HSE06 hybrid DFT predicts that tetragonal cobalt indium tin antimonide Co4InSn2Sb (I4/mmm, tetragonal) has a DOS within ~0.2 eV of EF of 0.340 states/eV per atom.
HISS predicts that hexagonal Nb-Mn-In compound NbMnIn (P63/mmc, hexagonal) has a DOS within ~0.2 eV of EF of 0.362 states/eV per atom and a max. atomic spin moment ms of 4.123 μB.
r2SCAN meta-GGA predicts that Fe3Ge (Pm-3m) (+1% biaxial strain in the (001) plane) has a DOS within ~0.2 eV of EF of 0.394 states/eV per atom, an average vF of 5.302 10⁵ m/s, a spin polarization P close to the Fermi level of 5.79 %, a max. atomic spin moment ms of 2.725 μB, a strain energy per atom of 1.245 meV/atom and a ⟨σ∥⟩ (tension positive) of 1.623 GPa. In the lab, unstrained Fe3Ge (Pm-3m) shows an ordered moment of 2.2 μB (for Fe, by magnetisation measurements).
HSE06 hybrid DFT gives tetragonal uranium copper silicide UCu2Si2 (P4/nmm, tetragonal) a DOS within ~0.2 eV of EF of 0.235 states/eV per atom, a spin polarization P close to the Fermi level of 24.48 % and a max. atomic spin moment ms of 2.012 μB. Experiment gives UCu2Si2 (I4/mmm) an ordered moment of 2 μB (for U, neutron powder diffraction).
HSEsol gives high-temperature cubic SnNi3 a DOS within ~0.2 eV of EF of 0.430 states/eV per atom and an average vF of 7.713 10⁵ m/s.
r²SCAN+SOC predicts that rhombohedral Hf-Zn-Ga compound HfZn3Ga3 (R-3m, rhombohedral) (under biaxial strain of -1.5% in the (0001) plane) has a DOS within ~0.2 eV of EF of 0.241 states/eV per atom, a strain energy per atom of 6.039 meV/atom and a ⟨σ∥⟩ (tension positive) of -3.791 GPa.
DFT-LDA gives D03 AlCu3 (under biaxial strain of +1.5% in the (110) plane) a DOS within ~0.2 eV of EF of 0.268 states/eV per atom and an average vF of 11.82 10⁵ m/s.
optPBE-vdW gives tetragonal Ru-Pt-Ni-Al compound Ru3PtNiAl5 (P4mm, tetragonal) ([001]–[100] shear strain: +4.5%) a DOS within ~0.2 eV of EF of 0.405 states/eV per atom.